Calculated properties

Calculations on a neutral N-site vacancy (V(N)) in Eu₂Hf₇N₁₁ in #12 (N-rich) with r²SCAN yield an energy of formation of 2.31 eV.

Calculations on the (100) face of FeSi₂Ti in #55 with r²SCAN yield a specific surface energy of 2.04 J/m².

Calculations on InTaO3 in Fd-3m with r²SCAN yield a G-modulus of 83 GPa and an E-modulus of 209 GPa.

Calculations on Co₂O₁₁Te₂W₄ in #139 with r²SCAN (remark: the magnetic order is undecided) yield a maximum local moment m_max of 1.85 μB, a magnetic polarization J of 0.15 T, an absolute DOS spin polarization at EF of 1 % and an energy of the lowest non-ferromagnetic order relative to the ferromagnetic state of 0.0 meV per magnetic atom.

With r²SCAN, we obtain for AlRe₅V₃W in #99 a G-modulus of 137 GPa and an E-modulus of 354 GPa.

With r²SCAN, we obtain for the (110) face of Al₃CoNi₂Si₄ in #139 (spin-paired calculation) a specific surface energy of 1.51 J/m².

Calculations on O₈RuTi₃ in #47 with r²SCAN yield a total magnetic moment per atom of 0.00 μB per atom.

Calculations on O₉V₅ in #2 with r²SCAN yield a mean atomic volume of 10.7 Å^3/atom. Experimentally, it has a volume of 9.99 Å³/atom (diffraction).